HSE predicts that ordered Ba₀.₅Sr₀.₅Ag₂SnS₂Se₂ [P2, #3] has a calculated density of 5.245 g cm⁻³, an average distance from each atom to its closest neighbor of 2.566 Å, a cell parameter a of 7.016 Å, a lattice constant b of 7.378 Å, a lattice constant c of 8.183 Å and a β angle of the conventional unit cell of 90.06 degrees. GGA-PBEsol predicts that the (110) surface plane of VRuCoGa intermetallic [P4mm, #99] (4.2 Å thin film) has an average distance from each atom to its closest neighbor of 2.360 Å, a slab thickness between the outermost nuclei of 2.600 Å and a smallest interatomic separation of 2.278 Å. Experiment gives undoped FeIn2S4 (alloy, Fd-3m) a band gap of 1.45 eV (80 K, optical transmission). HSE predicts that a neutral native S interstitial (Sᵢ) in iron indium sulfide (FeIn₂S₄) [I4̄2m, #121] (35-site supercell) (remark: doubtful) has a calculated max. energy gap near E_F of 1.335 eV. r²SCAN predicts that a neutral vacancy on the Si sublattice (V(Si)) (site 3 of 4) in SnGeSi₄ [P3̄m1, #164] (36-atom supercell, referenced to the pure elements) (remark: doubtful) has a formation energy E_f of 3.4 eV. RS-DDH predicts that Tl substituting for Ga in Zr2Pt2GaBi [I-42d] (1 in 4) has a calculated max. energy gap near E_F of 1.085 eV and a calculated occupied-unoccupied gap of 1.085 eV. r²SCAN gives the (110) surface plane of Ti₂RuRh intermetallic [Fm3̄m, #225] (8.6 Å thin film) an average distance from each atom to its closest neighbor of 2.576 Å, a slab thickness between the outermost nuclei of 6.679 Å and a smallest interatomic separation of 2.477 Å. HSE predicts that hafnium germanide (Hf₂Ge) [I4/mcm, #140] (remark: doubtful: it includes the strain energy of another functional's geometry) has a ΔH_f of -0.7 eV per atom. HSE06+D3 predicts that a sheet of Hf3Se4Te2 [C2/m] (1 layer) has an average distance from each atom to its closest neighbor of 2.706 Å, a thickness excluding van der Waals radii of 3.587 Å, a cell parameter a of 3.828 Å and a lattice constant b of 19.81 Å. GGA-PBEsol predicts that Sn-site P (P(Sn)) (next to 2 Si and 2 Sn) in Sn₃Ge₈Si [Pmm2, #25] (1/12 substitution) has a mean density of states in a window of roughly ±0.4 eV centred on E_F of 0.150 states/eV per atom. TPSS gives Ta₄ReMo₂Ir intermetallic [Pmmm, #47] a calculated E_g of 0.0 eV. PBEsol+DMFT gives a neutral O vacancy (next to 2 Fe and 4 Mg) in Mg6VFeO8 [P4/mmm] (32-atom cell) a maximum dynamically screened moment of a d shell in the paramagnetic state of 3.849 μ_B and a maximum equal-time d-shell moment of 3.875 μ_B. r²SCAN predicts that Zn substituting for Pd (13-fold site) in Pd3Au2Al [Cmmm] (8.33% Zn) has a cell parameter a of 4.122 Å, a lattice constant b of 12.24 Å, a lattice constant c of 7.389 Å, a doped-site bond distance d_avg, averaged over the 13 nearest neighbours of 2.866 Å and a per-atom volume change ΔV/V_0 of 0.083 %. rev-vdW-DF2 gives the (112̄0) surface plane of rhodium aluminum sulfide (RhAl₃S₆) [R3̄, #148] (9.0 Å thin film) an electron affinity (EA) of 5.7 eV. HSE predicts that Tl₅AgO₂S [P4/mmm, #123] has a calculated E_g of 0.0 eV. r²SCAN predicts that the (112̄0) surface plane of Hf₂Ni₃CuAl₂ intermetallic [P3m1, #156] (10.2 Å thin film) has a surface energy σ of 2.3 J/m^2. GGA-PBEsol predicts that HfZrCu3 [Cmcm] has a Θ_D (elastic) of 295.8 K. HSE12s predicts that TaIr intermetallic [Pmma, #51] has a calculated E_g of 0.0 eV. GGA-PBEsol gives As-site Te (Te(As)) in ordered BaAgAs₀.₅Sb₀.₅ [P6̄m2, #187] (1/4 substitution) a substitution energy E_sub of -0.2 eV. LDA gives the (100) Ti₆CN₃ surface [P2₁/m, #11] (8.0 Å thin film) a work function Φ of 3.2 eV. GGA-PBEsol gives CsAsH₂ [Cm, #8] a mean atomic volume of 25 Å³/atom. LDA gives a (11-20) film of BaAuGa2 (about 9 Å thick (on the ordered crystal's own axes), with Cd for the outermost Ga) a work function Φ of 3.2 eV. mBEEF predicts that Cu-site Sc (Sc(Cu)) in CuSiO₃ [Pmma, #51] (12.5% Sc substitution) (remark: not the ground state) has a total spin moment per cell of 6 μ_B and a largest atomic spin magnetic moment of 0.703 μ_B. PBEsol+DMFT predicts that Zr substituting for Sc (site 2 of 5) in Sc12FeAl3 [P4/mmm] (1 in 24) has a maximum dynamically screened moment of a d shell in the paramagnetic state of 1.376 μ_B and a maximum equal-time d-shell moment of 2.231 μ_B. HSE predicts that Cs2PbO2 [P-1] has a calculated E_g of 2.7 eV. HISS predicts that Al₂B₃N₅ [Imm2, #44] has a calculated max. energy gap near E_F of 5.246 eV and a calculated occupied-unoccupied gap of 5.246 eV. HSE predicts that V₃Cr₅ intermetallic [P4/mmm, #123] has a calculated E_g of 0.0 eV. SCAN predicts that a neutral vacancy on the Nb sublattice (V(Nb)) in Ta₂Nb₂Mn intermetallic [I4/mmm, #139] (25-site supercell) has a mean density of states in a window of roughly ±0.4 eV centred on E_F of 0.824 states/eV per atom. r2SCAN+SOC gives the (110) surface plane of LaYAgAl intermetallic [P4mm, #99] (7.6 Å thin film) a work function Φ of 3.2 eV. optB88-vdW predicts that the (101̄0) surface plane of Ta₂W intermetallic [P3̄m1, #164] (7.9 Å thin film) has a work function Φ of 4.2 eV. DD-r2SCANH predicts that BiSbSe₂Cl₂ [Pm, #6] has a calculated E_g of 1.7 eV. r2SCAN-L gives P-site Sb (Sb(P)) in Be₂PN₃ [Cmc2₁, #36] (1/6 substitution) a calculated max. energy gap near E_F of 4.295 eV and a calculated occupied-unoccupied gap of 4.295 eV. HSE gives magnesium palladium antimonide (Mg₂Pd₃Sb) [P3̄m1, #164] a mean density of states in a window of roughly ±0.2 eV centred on E_F of 0.284 states/eV per atom.